DFT results

compound; symmetry; theory; remark; result; experiment
In2AlGaTe4; I-42m; PBEsol; -; atomic volume 29 A^3/atom; -
Ba2InSn3 intermetallic; #8; HSE06; doubtful: it relaxed to a cell whose proportions differ from the given one's by over 8%; calculated bandgap energy 0.0 eV; -
ordered Ga2.5Al0.5N2P; #156; PET-MAD-S 1.6 (machine-learned potential); -; atomic volume 14 A^3/atom; -
cobalt arsenide (CoAs); #62; HISS+SOC; -; calculated bandgap energy 0.0 eV; band gap 0 eV (metallic, no gap)
Pd3AgCu2 intermetallic; #164; HSE06; -; electronic density of states near the Fermi level (within about 0.2 eV) 0.318 states/eV per atom; -
FLaTe; #194; r2SCAN; -; "density ρ 6.492 g/cm^3; mean distance to the closest neighbouring atom 2.782 Å; lattice constant a 4.311 Å; unit-cell parameter c 9.074 Å; avg. NN distance at the Te site (12 neighbors) 3.368 Å"; -
Zr2TiAu intermetallic; #123; WC; -; enthalpy of formation -0.3 eV/atom; -
GeMgP2; #122; r2SCAN; -; "density ρ 2.991 g/cm^3; mean distance to the closest neighbouring atom 2.384 Å; lattice constant a 5.765 Å; unit-cell parameter c 10.62 Å; avg. NN distance at the P site (4 neighbors) 2.436 Å"; GeMgP2 (sphalerite, F-43m): density 2.92 g/cm³ (298 K, X-ray)